First-principles data

At the r2SCAN level, MgCu2GeTeSe3 (Cm) shows a calculated density of 5.094 g cm⁻³, an average nearest-neighbor distance of 2.453 Å, a unit-cell edge length a of 8.263 Å, a unit cell dimension b of 8.238 Å, a lattice parameter c of 6.949 Å and a lattice parameter β (conventional cell) of 125.8 °.
At the PBEsol+DMFT level, ZrMo2C (Cmmm) shows a largest paramagnetic-state d-shell local moment at long times of 0.113 μ_B, a largest instantaneous d-electron local moment of 1.753 μ_B and a quasiparticle mass renormalization of 1.073.
At the HSE06 level, Ag2VPO6 (C2/m) (-2% biaxial strain in the (010) plane) shows a calculated bandgap energy of 3.1 eV.
At the PBEsol level, monoclinic hafnia (P2₁/c) (ε_[001] = +3%, uniaxial) shows an atomic volume of 11 Å^3/atom. When unstrained HfO2 (P21/c) is measured, the volume is 11.53 Å³/atom (diffraction).
At the PBEsol level, orthorhombic ordered Mg₀.₅Cd₀.₅O (Pmmn) (remark: without LO-TO splitting) shows a highest-frequency Γ mode without LO–TO splitting of 498 1/cm.
At the PBEsol level, AlB2N2P (I-4m2) (remark: doubtful) shows a low-frequency dielectric constant of 11.
At the PBEsol level, RbLiAg2Te2 (P-3m1) shows a formation energy per atom of -0.6 eV atom⁻¹.
According to HSE06, tetragonal SnPt₂Ca (P4/mmm) has a calculated bandgap energy of 0.0 eV.
According to PET-OMat-S (machine-learned potential), monoclinic Al₄AgMg (C2/m) ((001)-plane biaxial strain: +1.6%) has a lowest Γ-point phonon frequency excluding acoustic modes (imaginary reported as negative) of 77.17 1/cm.
At the PBEsol level, tetragonal FeCeGe₃ (I4mm) (ε_[001] = -2%, uniaxial) shows an atomic volume of 17 Å^3/atom.
At the rVV10 level, tetragonal SrIn₂F₄ (I4/mmm) shows an atomic volume of 19 Å^3/atom.
According to HSE06, tetragonal Hf₂CuAs₃ (P4̄m2) has an electronic DOS in a window of about ±0.2 eV centered on the Fermi energy of 0.245 states/eV per atom, a Hill-averaged shear modulus G_H of 51.68 GPa, a VRH-averaged elastic modulus E of 136.0 GPa, a single-crystal elastic constant C11 of 210.7 GPa, a single-crystal elastic constant C12 of 91.16 GPa and a single-crystal elastic constant C13 of 74.96 GPa.
According to MACE-MPA-0 (machine-learned potential), trigonal Zn₃Mg₃S₂Te₄ (P3m1) (same cell size and shape as Cd₃Zn₃S₂Te₄) has a lowest Γ-point phonon frequency excluding acoustic modes (imaginary reported as negative) of 27.62 1/cm.
At the LAK level, orthorhombic ordered AlAs₀.₂₅Sb₀.₇₅ (Pmm2) (remark: doubtful) shows a hole conductivity effective mass (directional harmonic mean) of 0.234 mₑ.
According to PET-MAD-S 1.6 (machine-learned potential), tetragonal AgCu₃ (I4/mmm) (remark: without LO-TO splitting) has a highest-frequency Γ mode without LO–TO splitting of 217 1/cm.
At the DD-r2SCANH level, orthorhombic oxygen (Cmcm) shows a calculated bandgap energy of 2.4 eV.